{"formula": "(100)-oriented Zn₄HgS₃Se₂ surface", "sg": "Imm2", "case": "3.9 Å thick film", "xc": "DFT-LDA", "E_vac − E_VBM [eV]": 5.70}
{"formula": "magnesium mercury telluride MgHg₆Te₇", "sg": "Cm", "case": "As on the Te site (site 7 of 7), 1-in-21 replacement", "xc": "HSE06 hybrid DFT", "substitutional energy [eV]": 1.27}
{"formula": "CuAgIrY₃Mg₃", "sg": "P3", "case": "neutral C interstitial, relative to the pure elements, supercell of 27 atoms", "xc": "GGA-PBEsol", "ΔEf [eV]": 0.66}
{"formula": "BaTi5O11", "sg": "P21/c", "xc": "MS1", "theoretical maximum gap around the Fermi energy [eV]": 3.142, "theoretical occupied-unoccupied gap [eV]": 3.142}
{"formula": "wurtzite aluminum antimonide", "xc": "r2SCAN meta-GGA", "second-order elastic constant C44 [GPa]": 25.88, "Poisson's ratio (Hill)": 0.260, "vL (polycrystal) [km s⁻¹]": 4.853, "polycrystalline shear wave velocity [km s⁻¹]": 2.763, "Debye temperature derived from elastic moduli [K]": 295.8, "observed": "AlSb (F-43m): Poisson's ratio 0.268 (isotropic average of measured elastic constants), longitudinal speed of sound 4.85 km/s (298 K), transverse speed of sound 2.84 km/s; AlSb (zincblende, F-43m): Debye temperature 292 K (300 K)"}
{"formula": "(100)-oriented intermetallic YCoSn surface", "sg": "Pnma", "case": "10.8 Å thick film", "xc": "DFT-LDA", "work function [eV]": 4.51}
{"formula": "calcium silver nitride Ca₂AgN", "sg": "Cmcm", "case": "(001) surface plane, 4.9 Å thick film", "xc": "PET-OMAD-S (machine-learned potential)", "E_surf [J m-2]": 0.56}
{"formula": "intermetallic CaPd₆In₆", "sg": "C2/m", "case": "neutral Pd-on-In antisite defect (14-fold site), simulation box of 26 atoms", "xc": "GGA-PBEsol", "density of electronic states g(E) within roughly 0.4 eV on either side of the Fermi level [states/eV per atom]": 0.453}
{"formula": "zirconium molybdenum germanide ZrMoGe", "sg": "Pnma", "xc": "rVV10", "remark": "doubtful: it includes the strain energy of another functional's geometry", "E_form [eV per atom]": -0.52}
{"formula": "c-zirconium(IV) nitride", "case": "neutral vacancy on the N sublattice, 28-site supercell, μ_Zr at the Zr-rich limit", "xc": "PET-MAD-S 1.6 (machine-learned potential)", "ΔEf [eV]": -0.17}
{"formula": "Fe₂Si (diiron silicide)", "sg": "P6̄2m", "case": "(101̄0) surface plane, 16.7 Å thick film", "xc": "HSE06 hybrid DFT", "remark": "doubtful: it includes the strain energy of another functional's geometry", "E_surf [J m-2]": 1.84}
{"formula": "Zr6Ga2P", "sg": "P-62m", "xc": "PET-OMat-S (machine-learned potential)", "B0 [GPa]": 113}
{"formula": "γ-H₂CdO₂", "case": "Ag on the Cd site, 1-in-6 replacement", "xc": "r2SCAN+D3(BJ)-ATM", "remark": "doubtful: it includes the strain energy of another functional's geometry", "substitutional energy [eV]": 2.98}
{"formula": "yttrium manganese germanide YMn₂Ge₂", "sg": "I4/mmm", "case": "neutral native Y interstitial, relative to the pure elements, supercell of 25 atoms", "xc": "rSCAN", "remark": "doubtful: it includes the strain energy of another functional's geometry", "ΔEf [eV]": 4.47}
{"formula": "(0001)-oriented intermetallic Fe₂Co₂Al surface", "sg": "R3̄m", "case": "12.4 Å thick film", "xc": "MACE-MPA-0 (machine-learned potential)", "E_surf [J m-2]": 2.63}
{"formula": "BeZn2Se2Te", "sg": "P3m1", "case": "(11-20) surface, 9.9 Å film", "xc": "SCAN+rVV10", "theoretical minimum direct band gap [eV]": 2.281}
{"formula": "GaAsO4", "sg": "C2221", "xc": "HSE06 hybrid DFT", "theoretical band gap [eV]": 5.50}
{"formula": "intermetallic Ti₄MnAu₃", "sg": "P4/mmm", "case": "Zr on the Ti site (13-fold site), x_Zr = 12.5%", "xc": "r2SCAN+rVV10", "remark": "doubtful", "total magnetic moment per cell [μ_B]": 3.588}
{"formula": "RaB2SnO6", "sg": "R-3", "xc": "M06-SX", "theoretical maximum gap around the Fermi energy [eV]": 6.095, "theoretical occupied-unoccupied gap [eV]": 6.095}
{"formula": "Pt₅Se₇Te₃", "sg": "P1", "case": "P on the Te site (site 3 of 3), 1-in-6 replacement", "xc": "r2SCAN+D3(BJ)", "substitutional energy [eV]": 0.20}
{"formula": "Ba3Ga2Si2", "sg": "Immm", "case": "neutral Ga vacancy, 35-atom cell", "xc": "r2SCAN meta-GGA", "average nearest-neighbor outward relaxation at the defect site [Å]": 0.255, "largest host-atom relaxation distance [Å]": 0.258}
{"formula": "indium gallium aluminum selenide InGa₂AlSe₆", "sg": "C2/c", "case": "(001) surface plane, 6.5 Å thick film", "xc": "HSE06 hybrid DFT", "E_vac − E_VBM [eV]": 6.52}
{"formula": "tantalum ruthenium germanide TaRu₃Ge₂", "sg": "P4/mmm", "case": "(101) surface plane, 11.4 Å thick film", "xc": "rev-vdW-DF2", "remark": "doubtful: it includes the strain energy of another functional's geometry", "E_surf [J m-2]": 1.99}
{"formula": "niobium tungsten molybdenum telluride NbWMo₂Te₈", "sg": "P6̄m2", "case": "Bi on the Te site (site 1 of 4), 1-in-32 replacement", "xc": "HSE06 hybrid DFT", "remark": "doubtful: the cells may differ in a second way, such as a distortion that only some of them made, so their differences needn't come from the stated change", "density of electronic states g(E) within roughly 0.4 eV on either side of the Fermi level [states/eV per atom]": 0.300}